BiCdO2I (Cmcm); HSE06 hybrid DFT; calculated least direct gap: 2.77 eV; vs measured: BiCdO2I (alloy, I4/mmm): band gap = 2.52 eV (nanostructure, optical absorption edge)
Co₂Cs₃O₅ (P2₁2₁2₁); HSE06 hybrid DFT; calculated least direct gap: 2.77 eV; density: 4.77 g/cm³
Ba₃Hf₂O₇ (I4/mmm); HSE06 hybrid DFT; calculated least direct gap: 5.28 eV; density: 7.72 g/cm³; energy above competing phases: -1 meV/atom
LiMn₅O₁₀ (Cm); r²SCAN+U; calculated least direct gap: 0.50 eV
ZnSnN2 (Pmc21); HSE06 hybrid DFT; calculated least direct gap: 1.35 eV; density: 6.56 g/cm³; energy above competing phases: 28 meV/atom
α-cadmium(II) sulfate (Pmn2₁); HSE06 hybrid DFT; calculated least direct gap: 5.70 eV
Cl₄CrV (C2/c); r²SCAN+U; calculated least direct gap: 1.62 eV
MnNiS₂ (P6₃mc); HSE06 hybrid DFT; calculated least direct gap: 2.31 eV
H₇Mg₂Mn (P4₂nm); HSE06 hybrid DFT; calculated least direct gap: 4.00 eV
rhombohedral potassium metaniobate (R3m); HSE06 hybrid DFT; calculated least direct gap: 4.62 eV
Cd₂KMg₂P₃ (R-3m); HSE06 hybrid DFT; calculated least direct gap: 1.02 eV
AlInMgTe₄ (I-4); HSEsol; calculated least direct gap: 2.39 eV; density: 4.80 g/cm³
strontium fluoride iodide (SrIF) (R-3m); HSEsol; calculated least direct gap: 4.11 eV; calculated band gap with spin-orbit coupling: 3.74 eV; density: 4.41 g/cm³; energy above competing phases: 132 meV/atom
KLi2As (Pmmn); HSE06 hybrid DFT; calculated least direct gap: 1.37 eV
F₃Hf₂O₄Tl₃ (I4/mmm); HSE06 hybrid DFT; calculated least direct gap: 3.96 eV
LuHfSbO6 (P2/c); r²SCANh; calculated least direct gap: 4.88 eV; calculated band gap with spin-orbit coupling: 4.88 eV; density: 9.01 g/cm³; energy above competing phases: 5 meV/atom
AgAuS (P2₁/m); r²SCAN+D4; calculated least direct gap: 0.52 eV
F₆SiV (R-3); r²SCAN+U; calculated least direct gap: 3.84 eV
F₆MnPd₂ (P-31m); PBE0; calculated least direct gap: 3.66 eV; density: 5.23 g/cm³
potassium lutetium tetrafluoride (KLuF₄) (I4₁/amd); HSE06 hybrid DFT; calculated least direct gap: 8.92 eV
B1 rubidium iodide; HSE06 hybrid DFT; calculated least direct gap: 4.84 eV; vs measured: band gap = 6.0 eV (rocksalt, 80 K, direct, Γ15(3/2)-Γ1 interband threshold, optical absorption)
metaboric acid (HBO₂) (P1); HSE06 hybrid DFT; calculated least direct gap: 8.67 eV
C3H3S2I (Cmcm); r²SCAN+D4; calculated least direct gap: 1.35 eV
AlF₆Y (Imma); DFT (PBE); calculated least direct gap: 7.56 eV
BaP2 (P21/c); HSE06 hybrid DFT; calculated least direct gap: 1.12 eV
O₄ScW (P-1); r²SCANh; calculated least direct gap: 1.98 eV; density: 7.11 g/cm³
Li2HgSc2Te5 (R3m); r²SCAN+rVV10; calculated least direct gap: 1.12 eV
Ba₂RhSe₆Ta (P-3m1); HSE06 hybrid DFT; calculated least direct gap: 0.97 eV
NaTi2Cl6 (R3); r²SCAN+U+rVV10; calculated least direct gap: 0.75 eV
Li4HgS3 (P4/mmm); HSE06 hybrid DFT; calculated least direct gap: 3.56 eV
ISb₂Te₄Tl₃ (R-3m); r²SCAN+rVV10; calculated least direct gap: 0.38 eV
Ca₅F₁₆Ti₃ (F222); r2SCAN meta-GGA; calculated least direct gap: 1.87 eV